{"compound": "AlLa2LuO6", "space_group": "P21/c", "system": "in the unit cell of La2LuScO6", "method": "hybrid DFT (HSE06)", "calculated smallest direct gap [eV]": 6.133}
{"compound": "Ta3AgAu", "space_group": "I4mm", "method": "optB88-vdW", "remark": "doubtful: it includes the strain energy of another functional's geometry", "energy of mixing from Ta3Au2 and Ta3Ag2 in the I4/mmm structure [meV/atom]": -4.255}
{"compound": "Cd2Mg2S3Se", "space_group": "P1", "method": "DD-r²SCANH", "calculated smallest direct gap [eV]": 3.399}
{"compound": "NaCl-type strontium monoxide", "system": "(001) in-plane biaxial strain of -1.6%", "method": "rigid-ion Morse (force field)", "volume [Å³/atom]": 16.6, "measured": "unstrained SrO (Fm-3m): volume = 14.99 Å³/atom (diffraction)"}
{"compound": "Zn2LaSi2", "space_group": "P4/mmm", "system": "on the lattice of Mg2LaSi2", "method": "SCAN+rVV10", "calculated band gap [eV]": 0.00}
{"compound": "VNi2Si2", "space_group": "I4/mmm", "method": "r²SCAN+SOC", "density of states within about 0.2 eV of the Fermi level [states/eV per atom]": 0.322, "largest spin moment on one atom [μB]": 1.064, "largest orbital moment on one atom, in size [μB]": 0.007}
{"compound": "Cd4Hg3S6Se", "space_group": "R3m", "system": "under 1 GPa", "method": "hybrid DFT (HSE06)", "volume [Å³/atom]": 25.7}
{"compound": "copper(I) antimonide", "space_group": "P63/mmc", "method": "r²SCAN+SOC", "density of states within about 0.2 eV of the Fermi level [states/eV per atom]": 0.252}